Task: estimate the GGA-PBE result for Ti2W2Os2Si3 (space group Ima2).
Answer: volume 15 Å³ per atom

Task: estimate the GGA-PBE result for Ti3Co4Si4 (space group Immm).
Answer: volume 13 Å³ per atom

Q: What does r2SCAN+rVV10 give for Zn2MnGa2N5 (space group P1)?
A: The volume is 11 Å³ per atom.

Q: What does GGA-PBE give for Ba$_2$PbMnO$_6$ (space group Fm$\bar{3}$m)?
A: The volume is 14 Å³ per atom.

Task: estimate the GGA-PBE result for ThCr2Si2-type KNi$_2$Se$_2$.
Answer: volume 21 Å³ per atom
When it is measured, the volume is 20.49 Å³/atom (300 K, diffraction).

Q: What does GGA-PBE give for NdPtGe (space group Pnma)?
A: The volume is 21 Å³ per atom.

Q: What does r²SCAN give for AuTl$_5$S$_2$ (space group I4/mcm)?
A: The volume is 27 Å³ per atom.

Q: What does rev-vdW-DF2 give for RbHSO$_4$ (space group P1)?
A: The volume is 15 Å³ per atom.
Experimentally, RbHSO4 (P21/c) has a volume of 15.04 Å³/atom (diffraction).

Task: estimate the r2SCAN+rVV10 result for (HPOF$_2$)(PF$_3$) (space group P2$_1$/m).
Answer: volume 14 Å³ per atom

Q: What does r²SCAN give for KPt$_2$Te$_3$ (space group R$\bar{3}$m)?
A: The volume is 30 Å³ per atom.

Q: What does GGA-PBE give for PrHg (space group Pm$\bar{3}$m)?
A: The volume is 29 Å³ per atom.
In the lab, it shows a volume of 27.41 Å³/atom (diffraction).

Q: What does r²SCAN give for Co7Be3B8 (space group P6/mmm)?
A: The volume is 8 Å³ per atom.

Task: estimate the r²SCAN result for WCoGa$_8$ (space group Pm$\bar{3}$m).
Answer: volume 18 Å³ per atom

Q: What does rev-vdW-DF2 give for HSBr (space group P21)?
A: The volume is 21 Å³ per atom.

Task: estimate the r²SCAN result for BaUO$_4$ (space group I4$_1$/a).
Answer: volume 16 Å³ per atom

Task: estimate the GGA-PBE result for 1T-LiTiS$_2$.
Answer: volume 16 Å³ per atom
In the lab, LiTiS2 (P-3m1) shows a volume of 16.03 Å³/atom (diffraction).

Task: estimate the r²SCAN result for NdZn3As3 (space group P63/mmc).
Answer: volume 22 Å³ per atom

Q: What does r²SCAN give for LiF (space group P$\bar{6}$m2)?
A: The volume is 8 Å³ per atom.
When LiF (Fm-3m) is measured, the volume is 8.17 Å³/atom (diffraction).

Q: What does r²SCAN give for ErMo2Al3Si (space group Fmm2)?
A: The volume is 16 Å³ per atom.

Task: estimate the r2SCAN+rVV10 result for AgHgOBr (space group Pmma).
Answer: volume 22 Å³ per atom

Task: estimate the rev-vdW-DF2 result for vacancy-ordered double perovskite Cs2PtBr6 (space group Fm-3m).
Answer: volume 33 Å³ per atom

Q: What does r2SCAN+U give for MnScO$_3$ (space group Pnma)?
A: The volume is 10 Å³ per atom.

Task: estimate the r²SCAN result for K$_2$TlFe$_3$O$_6$ (space group C2/m).
Answer: volume 13 Å³ per atom

Task: estimate the r2SCAN+U result for LiCrVO$_3$ (space group C2).
Answer: volume 9 Å³ per atom

Task: estimate the r2SCAN+rVV10 result for Ba$_2$CuO$_2$I$_2$ (space group C2/m).
Answer: volume 29 Å³ per atom

Q: What does r2SCAN+U+rVV10 give for MnBr$_2$ (space group Pnnm)?
A: The volume is 26 Å³ per atom.

Task: estimate the r²SCAN result for AcCl$_2$F (space group P6$_3$/mmc).
Answer: volume 26 Å³ per atom

Task: estimate the r²SCAN result for NiMn(CN)$_4$ (space group Immm).
Answer: volume 16 Å³ per atom

Q: What does r²SCAN give for Ba$_3$Rh$_2$O$_7$ (space group I4/mmm)?
A: The volume is 14 Å³ per atom.

Q: What does r2SCAN+rVV10 give for SrBiO2Cl (space group I41/amd)?
A: The volume is 20 Å³ per atom.

Q: What does r²SCAN give for SiO2N (space group Cmc21)?
A: The volume is 13 Å³ per atom.

Q: What does GGA-PBE give for Zr$_2$CN (space group R$\bar{3}$m)?
A: The volume is 13 Å³ per atom.